First-principles data

At the derived from diffusion Monte Carlo on cohesion (with LDA's fixed nodes) and from the RPA on formation and cohesion (on r2SCAN's orbitals) level, Al5C3N [P6_3/mmc] shows a shortfall of the RPA's cohesive energy of 0.29 eV per atom.
According to r2SCAN, CsCl-type ThTe has a shear modulus of 54 GPa and a Young's modulus of 135 GPa.
At the r2SCAN+rVV10 level, GaCu2S3 [Cc] shows a formation energy of -0.6 eV per atom.
According to r2SCAN, the (10-10) surface of Y10NiAl3 [P63/mmc] has a surface energy of 1.1 J/m².
At the r2SCAN+rVV10 level, MoK2S4 [Pnma] shows a volume of 27 Å³ per atom. Experimentally, it has a volume of 27.52 Å³/atom (153 K, diffraction).
At the r2SCAN level, the (20-21) surface of Fe6Si2B [P-62m] shows a surface energy of 2.3 J/m².
According to r2SCAN+rVV10, the InHgAsSe (01-18) surface [R3m] has a surface energy of 0.5 J/m².
At the r2SCAN level, Pd7Fe [I4/mmm] shows a volume of 15 Å³ per atom.
At the r2SCAN level, the OsMn3V4 (010) surface [Pmmm] shows a surface energy of 2.4 J/m².
At the r2SCAN level, the CoZrSi (112) surface [Pnma] shows a work function of 4.0 eV.
At the HSE06 level, V2LuO6 [C2/m] shows a calculated band gap of 2.4 eV.
At the HSE06 level, CdCN2 [R-3m] shows a calculated least direct gap of 3.70 eV.
At the r2SCAN level, Be3Zr [Pmmn] shows a formation energy of -0.2 eV per atom.
According to r2SCAN, Sn7Co3 [Im-3m] has a magnetic moment of 0.0 μB per atom.
At the HSE06 level, W2TmRbO8 [C2/c] (remark: 4f levels left out) shows a calculated least direct gap of 5.16 eV.
At the r2SCAN level, the Zn2Pt3Tb (0001) surface [P6_3/mmc] shows a work function of 4.7 eV.
At the r2SCAN+rVV10 level, Au3Na3Sb2 [R-3m] shows a formation energy of -0.4 eV per atom.
According to PBEsol+DMFT at 600 K with a fixed double counting, paramagnetic, Fe5Co3 [Im-3m] has a paramagnet's gap by DMFT of 0.0 eV, a largest instantaneous local moment along one axis by DMFT of 2.60 μB and a paramagnet's largest lasting local moment along one axis by DMFT of 2.28 μB.
According to r2SCAN+rVV10, the In2CdSc (110) surface [P4/mmm] has a work function of 4.0 eV.
At the r2SCAN level, Co2YGe2 [I4/mmm] shows a volume of 16 Å³ per atom.
At the r2SCAN level, V5Sb4 [I4/m] shows a bulk modulus of 65 GPa.
According to r2SCAN+DMFT at 600 K, paramagnetic, cubic perovskite MoBaO3 [Pm-3m] has an instantaneous local moment by DMFT of 1.814 μB, a lasting local moment by DMFT of 0.63 μB and a paramagnet's gap by DMFT of 0.0 eV.
At the r2SCAN+rVV10 level, double perovskite TaInBa2O6 shows a calculated band gap of 4.8 eV.
At the r2SCAN level, Mn4ZrP2 [P4_2/mnm] shows a bulk modulus of 124 GPa.